{"formula": "In4 P1 S8", "sg": "No. 216", "xc": "r2SCAN meta-GGA", "calculated band gap [eV]": 0.00}
{"formula": "Ag1 O6 Ta1 W1", "sg": "No. 146", "xc": "r2SCAN+rVV10", "calculated band gap [eV]": 1.95}
{"formula": "Nb2 Pd9 Zr1", "sg": "No. 139", "xc": "r2SCAN meta-GGA", "calculated band gap [eV]": 0.00}
{"formula": "As3 Be2 Ge2 P1", "sg": "No. 5", "xc": "HSE06 hybrid DFT", "calculated band gap [eV]": 1.33}
{"formula": "antifluorite Mg₂Si", "xc": "DD-RSH-CAM", "calculated band gap [eV]": 0.54, "measured": "band gap 0.77 eV (extrapolated to 0 K)"}
{"formula": "Bi4Ta2O11", "sg": "P-1", "xc": "HSE06 hybrid DFT", "calculated band gap [eV]": 4.10}
{"formula": "Sc1 Sr1 Te4 Y1", "sg": "No. 62", "xc": "an optimally tuned hybrid with spin-orbit coupling", "calculated band gap [eV]": 1.45}
{"formula": "Ba2 Bi1 Nb1 O6", "sg": "No. 148", "xc": "HSE06+D3", "calculated band gap [eV]": 3.07, "measured": "Ba2 Bi1 Nb1 O6 (double perovskite, R-3): band gap 2.8 eV (film, 300 K, UV-vis-NIR absorption)"}